CsLiThSe$_3$ (space group Cmcm) / HSE06 / theoretical E$_{gap}$ 3.18 eV
RbCaHF2 (space group P4/mmm) / r²SCAN+rVV10 / enthalpy of formation -2.68 eV atom⁻¹
Na$_2$HfSe$_3$ (space group P$\bar{3}$1m) / r²SCAN+rVV10 / magnetization M 0.00 μB/atom
LiTiNi$_2$ (space group Fm$\bar{3}$m), wavelength: 350, thickness: 10 / PBEsol, from the optical spectrum / Drude plasma frequency 5.75 eV
CsRbBr$_5$Cl (space group P2$_1$/m), without spin polarization / r²SCAN+rVV10 / volume per atom 34.8 Å³/atom
BaB$_2$O$_4$ (space group R3c) / HSE06 / volume per atom 14.0 Å³/atom [measured: volume = 13.87 Å³/atom (298 K, diffraction)]
MgIr$_2$Al$_2$ (space group I4/mmm) / r²SCAN+rVV10 / width of the hyperbolic energy window 0.00 eV / CIELAB chroma C*$_{ab}$ 3 / CIE 1976 lightness (L*) 73 / CIELAB a* -1 / colour coordinate b* -3 / smallest principal value of ħω_p 1.32 eV
PtTlBi (space group F$\bar{4}$3m) / GGA-PBEsol / enthalpy of formation -0.12 eV atom⁻¹
Ac2MgZrO6 (space group P21/c) / r²SCAN / electronic contribution to the dielectric constant 4.27 / lowest zone-center optical phonon frequency 66 cm-1 / highest zone-centre vibrational frequency including the LO shift 689 cm-1 / mean polar phonon frequency 159 cm-1
CaMgPd$_2$ (space group Fm$\bar{3}$m) / r²SCAN / flat-surface absorptance averaged over the solar spectrum 25 % / localised surface plasmon Q factor (−ε$_1$/ε$_2$) for 633 nm light 0.97 / reflectance at 633 nm 65 % / luminous transmittance in daylight (10 nm film) 47 % / absolute reflectance anisotropy between polarizations at 633 nm 0 points / ⟨ε$_2$^inter⟩ (λ = 800–2500 nm) 14.3
RbCd$_3$V$_3$O$_{11}$ (space group P2$_1$/c) / r²SCAN / enthalpy of formation -2.19 eV atom⁻¹
skutterudite IrSb$_3$ / r²SCAN / enthalpy of formation -0.40 eV atom⁻¹ [measured: formation enthalpy = -182 kJ/mol (powder, high-temperature direct synthesis calorimetry)]
Na$_4$Mg$_5$Se$_5$Cl$_4$ (space group Pmmn) / r²SCAN / low-frequency dielectric constant 12.1
Ac$_3$Ga (space group Cmcm) / GGA-PBE / magnetization M 0.00 μB/atom
LiBiSeBr$_2$ (space group Cmcm) / r²SCAN, of the electrons alone / refractive index anisotropy (Δn) 0.407 / refractive index 2.524
Pd$_4$PtGaAs (space group P4/mmm) / r²SCAN / enthalpy of formation -0.49 eV atom⁻¹
CaB5As (space group P4mm) / r²SCAN, from the optical spectrum / Drude plasma frequency 5.48 eV
LiYAu2 (space group Fm-3m) / r²SCAN / ρ 10.21 g/cm³ / decomposition energy (negative if stable) 45 meV atom⁻¹ / cohesive energy E$_c$ 3.87 eV atom⁻¹ / density of states at the Fermi energy 0.62 per eV per atom
Bi$_2$SnI$_2$ (space group R$\bar{3}$m) / vdW-DF3-opt2 / ρ 6.75 g/cm³ / decomposition energy (negative if stable) 47 meV atom⁻¹
Bi$_2$Te$_3$ (space group R$\bar{3}$m) / PBE+D3 / volume per atom 33.7 Å³/atom [measured: volume = 33.95 Å³/atom (diffraction)]
SbI3 (space group C2/m) / r²SCAN / electronic contribution to the dielectric constant 6.13 [measured: SbI3 (R-3): electronic permittivity = 4.4 (along c)]
NiMnIn$_2$O$_6$ (space group R3) / r²SCAN+U, averaged at 300 K / direction-averaged hole mass 2.48 m_e
Na$_5$AuBi$_2$ (space group P$\bar{6}$m2) / r²SCAN+rVV10 / enthalpy of formation -0.41 eV atom⁻¹
Li$_3$MgPt$_2$Ge$_2$ (space group P$\bar{4}$m2) / r²SCAN, for the best-conducting or the mean polarisation / lowest plasmon excitation energy (polarization-averaged or polarized along the best-conducting direction) 2.55 eV